DFT results

compound, symmetry, system, method, remark, result, measured
orthorhombic perovskite ytterbium chromite, -, "Li_i^×, 40-atom supercell", PBEsol, 4f levels left out; 4f moments left out, theoretical max. energy gap near EF 0.852 eV; theoretical energy gap between occupied and unoccupied states 0.000 eV, -
Ba6GaSb2, "P31m, No. 157", -, r2SCAN+SOC, -, average DOS within approximately ±0.4 eV of the Fermi level 0.957 states/eV per atom, -
Ba3Mg4La, P4/mmm, "(110) surface, 11.7 Å film", PBEsol, -, vacuum work function 2.59 eV, -
InAl2As3, "P1, No. 1", "Cd_In (site 2 of 2), on 1 of 4 sublattice sites", r2SCAN, -, theoretical max. energy gap near EF 1.268 eV; theoretical energy gap between occupied and unoccupied states 0.000 eV, -
SnS, P4/nmm, "(001) surface, 11.5 Å film", optB86b-vdW, -, ionisation energy 4.48 eV, "SnS (Pnma): ionisation energy 4.71 eV (single crystal, 300 K, XPS)"
KIO2F2 (potassium difluoroiodate), "Pca21, No. 29", -, vdW-DF, doubtful: it includes the strain energy of another functional's geometry, formation energy -1.39 eV per atom, "formation enthalpy -876.5 kJ/mol (298 K, solution calorimetry)"
Ti3VC3(001) surface, "Cmcm, No. 63", 6.5-Å-thick slab, r2SCAN, -, vacuum work function 4.06 eV, -
Mg4Ag5Bi, "P4/mmm, No. 123", "Sn_Bi, on 1 of 4 sublattice sites", vdW-DF-cx, doubtful, average DOS within approximately ±0.4 eV of the Fermi level 0.270 states/eV per atom, -
Sr2SnO4 (strontium orthostannate), "Cmce, No. 64", "Rh_Sn, on 1 of 4 sublattice sites", PBEsol, -, theoretical energy gap between occupied and unoccupied states 0.000 eV, -
In3N2As, "Cm, No. 8", "V_In^× (site 6 of 6), 36-atom supercell", r2SCAN, -, largest displacement of a host atom 2.382 Å, -
BaMg5Al2, "Immm, No. 71", "Sr_Ba, 12.5% Sr-doped", r2SCAN, -, average DOS within approximately ±0.4 eV of the Fermi level 0.390 states/eV per atom, -
Ca3SeC3(11-20) surface, "P-6m2, No. 187", 4.0-Å-thick slab, r2SCAN+D3(BJ)-ATM, -, electron affinity χ 1.85 eV, -
Ba4InO, "I41/a, No. 88", -, SevenNet-0 (machine-learned potential), without LO-TO splitting, highest optical phonon frequency at Γ 196 cm-1, -
NaPrO2, "I41/amd, No. 141", -, HSE06, -, theoretical band gap Eg 2.91 eV, -
TiIrCoSi, "F-43m, No. 216", -, PBEsol+DMFT, not the ground state, largest lasting magnetic moment of any d shell in the paramagnetic regime 1.344 Bohr magnetons; largest instantaneous d-electron local moment 1.685 Bohr magnetons, -
Pb6Te3Se2S, "Pmm2, No. 25", -, PBEsol, -, highest Gamma-point phonon wavenumber of the calculated cell 177.2 cm-1, -
CuPN2, "I-42d, No. 122", "W_Cu, on 1 of 8 sublattice sites", r2SCAN, doubtful, total spin moment per cell 0.000 Bohr magnetons; max. atomic spin moment ms 0.000 Bohr magnetons, -
Sn3Ge5SeTe7, P1, -, MS1, -, theoretical max. energy gap near EF 0.326 eV; theoretical energy gap between occupied and unoccupied states 0.326 eV, -
Na5Li3, "Im-3m, No. 229", -, AM05, -, average DOS within approximately ±0.4 eV of the Fermi level 0.495 states/eV per atom, -
Ca4Au5In(110) surface, "P4/mmm, No. 123", 10.1-Å-thick slab, HSE06, -, theoretical band gap Eg 0.00 eV, -
Mg2Pd(100) surface, "I4/mcm, No. 140", 6.3-Å-thick slab, mBEEF, doubtful: it includes the strain energy of another functional's geometry, surface energy σ 1.30 J m⁻², -
Fr2TlRhF6(110) surface, "Fm-3m, No. 225", 9.8-Å-thick slab, PBEsol, -, ionisation energy 4.63 eV, -
LaHg2Zn, "Fm-3m, No. 225", "Cd_Zn, on 1 of 8 sublattice sites", PBEsol, -, average DOS within approximately ±0.4 eV of the Fermi level 0.411 states/eV per atom, -
KSnH, "P21/m, No. 11", -, PBEsol, -, formation energy -0.22 eV per atom, -
BaRhPdSb2, P4/nmm, -, optB88-vdW, doubtful: it includes the strain energy of another functional's geometry, formation energy -0.75 eV per atom, -
Ta6Nb5(100) surface, "C2/m, No. 12", 17.6-Å-thick slab, r2SCAN+rVV10, doubtful: it includes the strain energy of another functional's geometry, surface energy σ 2.95 J m⁻², -
Ba2Ga4PSe7, "P1, No. 1", dopant pair: middle, HSE06, -, shortest P–P distance 2.259 Å, -
Zr3S2Se4, -, "Sb_Se (site 1 of 2) in a sheet, on 1 of 12 sublattice sites", r2SCAN, -, "unit-cell edge length a 3.762 Å; unit cell dimension b 19.57 Å; out-of-plane distance between the outermost atoms 3.537 Å; ⟨dNN⟩ (dopant site, 3-fold coordination) 2.957 Å; change in the in-plane area per atom -0.537 %", -
KInTe2, I4/mcm, "(100) surface, 12.8 Å film", MGGAC, -, ionisation energy 6.00 eV, -
Ba3Fe3Si2TaO14, P321, "neutral Si vacancy, 46-atom cell, from the pure elements", r2SCAN, not the ground state, formation energy 11.77 eV, -
RuPdSb, F-43m, -, PBEsol, -, νH 0.364; polycrystalline longitudinal sound velocity 4.822 km/s; polycrystalline shear wave velocity 2.227 km/s; θD^el 284.1 K, -
Ir7Rh3(010) surface, "C2/m, No. 12", 7.6-Å-thick slab, HSE06, doubtful: it includes the strain energy of another functional's geometry, surface energy σ 3.30 J m⁻², -